Calculated properties

BaLaZn2Ge2 (P-3m1); HSE06 hybrid DFT (remark: without LO-TO splitting); highest zone-center phonon frequency: 223 cm-1
trigonal Mo2SSe2Te (P3m1, No. 156), cell parameters taken from Hf2SSe2Te; r²SCAN+rVV10 (remark: without LO-TO splitting); highest zone-center phonon frequency: 266 cm-1
tetragonal GeAs (germanium monoarsenide) (I4mm, No. 107); PET-OMat-S (machine-learned potential) (remark: without LO-TO splitting); highest zone-center phonon frequency: 241 cm-1; vs measured: GeAs (C2/m): highest zone-centre phonon 308 cm⁻¹ (single crystal, polarized Raman)
tetragonal ZrTiAg (I4mm, No. 107), +2% [100] uniaxial strain, lateral dimensions fixed; r2SCAN meta-GGA (remark: without LO-TO splitting); highest zone-center phonon frequency: 245 cm-1
Au2CuSn (R3m), -1% biaxial strain in the (10-10) plane; r2SCAN meta-GGA (remark: without LO-TO splitting); highest zone-center phonon frequency: 180 cm-1
monoclinic GaAl2BAs4 (Pm, No. 6); DFT (PBEsol) (remark: without LO-TO splitting); highest zone-center phonon frequency: 585 cm-1
Na2SnGeCl6 (R3); DFT (PBEsol) (remark: without LO-TO splitting); highest zone-center phonon frequency: 267 cm-1
ZrNb2 (Cmcm); DFT (PBEsol) (remark: without LO-TO splitting); highest zone-center phonon frequency: 201 cm-1